Computed values

With DFT (r2SCAN), we obtain for epsilon-dititanium nitride in P4_2/mnm an atomic volume of 12 A^3/atom. In experiments on Ti2N (P42/mnm), the volume is 12.37 Å³/atom (diffraction). Calculations on CdMg4Te5 in Cm with SevenNet-l3i5 (machine-learned potential) yield an atomic volume of 35 A^3/atom. Calculations on D022 vanadium trialuminide in I4/mmm with PET-OMat-S (machine-learned potential) yield an atomic volume of 15 A^3/atom. With DFT (PBE), we obtain for HfTa2Nb3N6 in Cm an atomic volume of 11 A^3/atom. With PET-OMat-S+D3(BJ) (machine-learned potential), we obtain for Cd1 Mg1 Te2 in P3m1 an atomic volume of 34 A^3/atom. With DFT-LDA, we obtain for Ge1 Si3 in Pmn2_1 an atomic volume of 20 A^3/atom. Calculations on calcium chloride in Fm-3m with DFT (PBEsol) yield an atomic volume of 24 A^3/atom. Experimentally, CaCl2 (Pnnm) has a volume of 28.09 Å³/atom (diffraction). With DFT (PBEsol), we obtain for Pt1 Si2 Ti1 in Pmn2_1 an atomic volume of 14 A^3/atom. Calculations on Mo2 Ta1 W2 in I4/mmm with EAM (force field) yield an atomic volume of 16 A^3/atom. Calculations on alpha-quartz SiO2 in P3221 with DFT (r2SCAN) yield an atomic volume of 13 A^3/atom. Experimentally, SiO2 (P3221) has a volume of 12.56 Å³/atom (diffraction). Calculations on Ba1 Pb3 in R-3m with DFT (r2SCAN) yield an atomic volume of 34 A^3/atom. Calculations on tantala in Pmmn with PET-OMAD-S (machine-learned potential) (remark: doubtful) yield an atomic volume of 14 A^3/atom. Experimentally, Ta2O5 (Pmmm) has a volume of 12.73 Å³/atom (diffraction). Calculations on Ga4AlIn3O12 in R3 with MACE-MPA-0 (machine-learned potential) yield an atomic volume of 11 A^3/atom. With PET-OMat-S (machine-learned potential), we obtain for N2 Nb1 Ta1 in Imm2 an atomic volume of 11 A^3/atom. Calculations on Ag1 Br1 Cl3 Li3 in I4mm with DFT (PBE) yield an atomic volume of 20 A^3/atom. Calculations on W3Mo in Cmmm with EAM (force field) yield an atomic volume of 16 A^3/atom. Calculations on Ga1 N6 Sc4 Y1 in Cmmm with PET-MAD-S 1.6 (machine-learned potential) yield an atomic volume of 12 A^3/atom. With DFT (PBEsol), we obtain for B2 Ba1 O7 Sc2 in R32 an atomic volume of 17 A^3/atom. Calculations on Hf1 O6 Pb1 Sr1 Ti1 in I-4 with MACE-MPA-0 (machine-learned potential) yield an atomic volume of 13 A^3/atom. Calculations on fcc cobalt with DFT (PBEsol) yield an atomic volume of 11 A^3/atom. Experiment gives it a volume of 11.17 Å³/atom (diffraction). With PET-OMat-S+D3(BJ) (machine-learned potential), we obtain for Be1 Cd1 Hg2 Se4 Te4 Zn4 in Fmm2 an atomic volume of 27 A^3/atom. With DFT (PBEsol), we obtain for C8 Nb4 Ta3 V1 in Cm an atomic volume of 11 A^3/atom. With DFT (PBE), we obtain for Co2 Rh1 Ru1 in P4/mmm an atomic volume of 12 A^3/atom. With DFT (PBE), we obtain for Ag1 Co1 in P4/mmm an atomic volume of 15 A^3/atom.